{"formula": "Ba4AgAuO6", "sg": "Cmcm", "case": "Cl_O center (site 3 of 3), 1 out of 12", "xc": "vdW-DF-cx", "calculated largest eigenvalue gap in the neighborhood of the Fermi level [eV]": 1.759, "calculated gap between the highest occupied and lowest unoccupied levels [eV]": 0.000}
{"formula": "(110)-oriented HfTi3Ga2 surface", "sg": "Pmc2_1", "case": "t_film = 9.5 Å", "xc": "HSE06", "WF [eV]": 3.33}
{"formula": "Ni4ZnO5", "sg": "C2/m", "xc": "PBEsol+DMFT", "remark": "not the ground state", "maximum dynamically screened moment of a d shell in the paramagnetic state [Bohr magnetons]": 1.888, "max. instantaneous d moment [Bohr magnetons]": 1.916}
{"formula": "vacancy-ordered double perovskite Rb2TeI6", "sg": "P4/mnc", "case": "neutral I_Te center, supercell of 36 atoms", "xc": "PBEsol", "remark": "doubtful", "calculated largest eigenvalue gap in the neighborhood of the Fermi level [eV]": 0.424, "observed": "undoped Rb2TeI6 (P4/mnc): optical gap = 1.43 eV (optical)"}
{"formula": "Zr2TaWC4", "sg": "P2/m", "case": "Mo_Ta center, 1 out of 4", "xc": "mBEEF", "electronic density of states near the Fermi level (within about 0.4 eV) [states/eV per atom]": 0.295}
{"formula": "KZrTe2", "case": "film, in (11-20) orientation,, slab thickness of about 8 Å, indexed in the ordered cell, K atoms nearest the surface replaced with Na", "xc": "HSE06", "electronic density of states near the Fermi level (within about 0.2 eV) [states/eV per atom]": 0.420}
{"formula": "CaPdRuGe2", "sg": "I-4m2", "case": "neutral Ge interstitial, 25-atom cell", "xc": "PBEsol", "electronic density of states near the Fermi level (within about 0.4 eV) [states/eV per atom]": 0.458}
{"formula": "(100)-oriented Pd4AuSn surface", "sg": "C2/m", "case": "t_film = 4.2 Å", "xc": "HSE06", "calculated band-gap energy [eV]": 0.00}
{"formula": "Mo2Ga2C", "sg": "P6_3/mmc", "case": "Ir_Mo center, 1 out of 16", "xc": "PBEsol", "remark": "doubtful", "substitution energy [eV]": 1.18}
{"formula": "La2YSn", "sg": "P4/mmm", "case": "neutral V_Y center, 32-atom supercell, referenced to the pure elements", "xc": "r²SCAN", "E_f [eV]": 1.03}
{"formula": "Sc2Zn3Si", "sg": "Fmmm", "case": "neutral V_Sc center (next to 2 Sc, 4 Si and 8 Zn), 36-atom supercell, referenced to the pure elements", "xc": "HSE06", "remark": "doubtful: it includes the strain energy of another functional's geometry", "E_f [eV]": 2.56}
{"formula": "HfPdGa", "sg": "P-62c", "case": "Ni_Pd center (10-fold site), 1 out of 12", "xc": "r²SCAN", "unit cell dimension a [angstrom]": 7.128, "cell length c [angstrom]": 6.907, "average distance from the dopant site to its 10 nearest neighbors [angstrom]": 2.710, "volume change per atom [%]": -0.904}
{"formula": "HfSnPtS6", "sg": "P312", "xc": "HSE06", "calculated minimum direct energy gap [eV]": 2.340, "orientationally averaged effective hole mass (harmonic average) [m_e]": 1.148}
{"formula": "Ti4Fe3Pd", "sg": "P4/mmm", "case": "neutral V_Fe center (site 1 of 3), supercell of 32 atoms", "xc": "r2SCAN+rVV10", "remark": "doubtful", "electronic density of states near the Fermi level (within about 0.4 eV) [states/eV per atom]": 0.721, "near-E_F spin polarization [%]": -8.06, "net μ_spin per cell [Bohr magnetons]": 3.422, "largest local spin magnetic moment μ_spin [Bohr magnetons]": 2.014}
{"formula": "Hf2ZrS2Se4", "sg": "C2/m", "xc": "MACE-MPA-0+D3(BJ) (machine-learned potential)", "K_0 [GPa]": 35}
{"formula": "Pd10CdNi", "sg": "C2/m", "xc": "AM05", "net magnetization [Bohr magnetons per atom]": 0.25}
{"formula": "In2Ga6As2Bi3Sb3", "sg": "C2", "xc": "r²SCAN", "density ρ [g/cm³]": 6.219, "avg. NN distance r_NN [angstrom]": 2.648, "unit cell dimension a [angstrom]": 8.756, "b-axis length [angstrom]": 24.93, "cell length c [angstrom]": 6.190, "cell angle beta (conventional cell) [degrees]": 135.0}
{"formula": "Na2AlScTeSe3", "sg": "C2/m", "xc": "PET-OMat-S (machine-learned potential)", "transverse acoustic velocity v_T in polycrystalline form [km/s]": 2.414, "elastic Debye temperature θ_D [K]": 275.4}
{"formula": "(010)-oriented MnFeGe surface", "sg": "Pmmn", "case": "t_film = 5.7 Å", "xc": "PBEsol", "WF [eV]": 4.51}
{"formula": "Li4CuCl5", "sg": "R3m", "case": "neutral Cl vacancy (site 4 of 5), 40-atom cell, from the pure elements", "xc": "r²SCAN", "E_f [eV]": 5.05}
{"formula": "BaPdGe", "sg": "P2_13", "xc": "rev-vdW-DF2", "remark": "doubtful: it includes the strain energy of another functional's geometry", "E_form [eV/atom]": -0.78}
{"formula": "MgIrZn2", "sg": "Fmmm", "xc": "LDA", "electronic density of states near the Fermi level (within about 0.4 eV) [states/eV per atom]": 0.346}
{"formula": "SrCo4RhP2", "sg": "Immm", "xc": "PBEsol+DMFT", "maximum dynamically screened moment of a d shell in the paramagnetic state [Bohr magnetons]": 0.311, "max. instantaneous d moment [Bohr magnetons]": 1.411, "mass enhancement m*/m": 1.600}
{"formula": "VO2", "case": "film, in (110) orientation,, thickness ≈ 13 Å, Se substituted for the outermost O", "xc": "HSE06", "calculated band-gap energy [eV]": 0.00}